Ga3AlN3P in #160, Cm-type order, 50% pairs of dissimilar atoms by DFT (r2SCAN) → lattice parameter a 6.683 angstrom, c lattice constant 8.168 angstrom, crystal density 4.866 g/cm^3, average nearest-neighbour interatomic distance 1.998 angstrom
PrVO3 in #221 by DFT-PBEsol → lattice parameter a 3.805 angstrom, crystal density 7.231 g/cm^3, average nearest-neighbour interatomic distance 2.060 angstrom; vs experiment: a = 3.89 Å (diffraction); PrVO3 (perovskite, Pnma): density = 6.759 g/cm³ (from unit-cell volume)
TaSnS3Se in #6 by r²SCAN+rVV10 → lattice parameter a 5.907 angstrom, b-axis lattice constant 3.582 angstrom, c lattice constant 6.540 angstrom, crystal density 5.698 g/cm^3, average nearest-neighbour interatomic distance 2.492 angstrom, conventional unit cell angle β 90.38 deg
AgCo4 in #87, (001)-plane biaxial strain: -1.5% by DFT-PBEsol → lattice parameter a 5.588 angstrom, c lattice constant 3.687 angstrom, crystal density 9.914 g/cm^3, average nearest-neighbour interatomic distance 2.397 angstrom, minimum first-shell coordination distance d_min of Ag 2.561 angstrom, first-shell Ag bond distance (max.) 2.561 angstrom
C28H12F4N4O2S2 in #2 by r²SCAN+D3(BJ) (remark: doubtful: two programs disagree under rVV10) → lattice parameter a 6.899 angstrom; vs experiment: a = 7.971, b = 11.72, c = 7.066 Å (single crystal, 298 K, single-crystal X-ray diffraction, on the paper's own axes)
PZO in #11, [010] axis strained uniaxially by +1.2% by hybrid DFT (HSE06) → lattice parameter a 5.635 angstrom, b-axis lattice constant 3.522 angstrom, c lattice constant 7.126 angstrom, crystal density 8.193 g/cm^3, average nearest-neighbour interatomic distance 2.111 angstrom, minimum first-shell coordination distance d_min of Pb 2.230 angstrom; vs experiment: unstrained PbZrO3 (Pbam): density = 8.3 g/cm³
SrPtCuGa2 in #129 by DFT (r2SCAN) → lattice parameter a 4.410 angstrom, c lattice constant 9.953 angstrom, crystal density 8.334 g/cm^3, average nearest-neighbour interatomic distance 2.668 angstrom, minimum first-shell coordination distance d_min of Sr 3.287 angstrom, first-shell Sr bond distance (max.) 3.853 angstrom
CoRu5Sn6 in C2/m by DFT-PBEsol → lattice parameter a 10.87 angstrom, b-axis lattice constant 8.630 angstrom, c lattice constant 5.443 angstrom, crystal density 9.341 g/cm^3, average nearest-neighbour interatomic distance 2.657 angstrom, conventional unit cell angle β 117.3 deg
Sc3InGaN5 in #44 by hybrid DFT (HSE06) → lattice parameter a 3.160 angstrom, b-axis lattice constant 4.519 angstrom, c lattice constant 15.76 angstrom, crystal density 5.747 g/cm^3, average nearest-neighbour interatomic distance 2.202 angstrom, minimum first-shell coordination distance d_min of Ga 2.140 angstrom
BaH4O2Br2 in C2/m by DFT-PBEsol (remark: doubtful) → lattice parameter a 10.02 angstrom, b-axis lattice constant 9.564 angstrom
InSnSb in P63mc by DFT (r2SCAN) → lattice parameter a 4.294 angstrom, c lattice constant 11.18 angstrom, crystal density 6.607 g/cm^3, average nearest-neighbour interatomic distance 3.042 angstrom
Ta3Zr2CN4 in #156 by DFT (r2SCAN) → lattice parameter a 3.024 angstrom, c lattice constant 14.51 angstrom, crystal density 11.46 g/cm^3, average nearest-neighbour interatomic distance 2.235 angstrom
Ge4Si7C in #156 by DFT (r2SCAN) → lattice parameter a 3.790 angstrom, c lattice constant 18.65 angstrom, crystal density 3.572 g/cm^3, average nearest-neighbour interatomic distance 2.282 angstrom, minimum first-shell coordination distance d_min of C 2.016 angstrom, first-shell C bond distance (max.) 2.255 angstrom
Sc3PtGa5 in P-62m by DFT-PBEsol → lattice parameter a 6.634 angstrom, c lattice constant 4.066 angstrom, crystal density 7.272 g/cm^3, average nearest-neighbour interatomic distance 2.635 angstrom
Co6N in #162, non-spin-polarized by DFT-PBEsol → lattice parameter a 4.280 angstrom, c lattice constant 4.201 angstrom, crystal density 9.160 g/cm^3, average nearest-neighbour interatomic distance 1.823 angstrom
C26H8Br2F14N2O4 in P-1, at 0.5 GPa by HSE06+D3 → lattice parameter a 5.281 angstrom, b-axis lattice constant 10.95 angstrom, c lattice constant 11.30 angstrom, crystal density 2.213 g/cm^3, average nearest-neighbour interatomic distance 1.287 angstrom, minimum first-shell coordination distance d_min of Br 1.881 angstrom